Calculated properties

Sc2O3 (R-3c), (0001) surface, 7.1 Å film by revPBE → calculated minimum direct band gap 5.040 eV [experiment: bulk Sc2O3 (Ia-3): band gap = 6.3 eV]
hexagonal iron germanide(10$\bar{1}$0) slab (P6/mmm), film 15.6 angstroms in thickness by LDA → work function 4.81 eV
strontium hydride (Fm$\bar{3}$m) by PBE+D3(BJ) → V/N 16.4 Å³/atom [experiment: SrH2 (Pnma): volume = 14.93 Å³/atom (293 K, diffraction)]
ordered AlP$_{0.2}$As$_{0.8}$ (Cm) by PBEsol (remark: without LO-TO splitting) → highest-frequency Γ mode without LO–TO splitting 413 cm^-1
HfZrP$_{2}$Cl$_{2}$ (Pm) by PBE+D3(BJ) → bulk elastic modulus 33 GPa
BiSb$_{5}$Te$_{9}$ (Cm), two-dimensional crystal, 2 ML by r2SCAN → E$_{vac}$ − E$_{CBM}$ 4.25 eV
ordered Hf$_{0.25}$Zr$_{0.75}$S$_{2}$ (P$\bar{3}$m1), two-dimensional crystal, number of layers: 1 by PBE+D3(BJ) → E$_{vac}$ − E$_{CBM}$ 5.30 eV
GeSi$_{2}$N$_{4}$ (R3m), Sb substituting for Ge (4-fold site), 1/4 substitution by PBEsol (remark: doubtful: it includes the strain energy of another functional's geometry) → substitutional energy 3.94 eV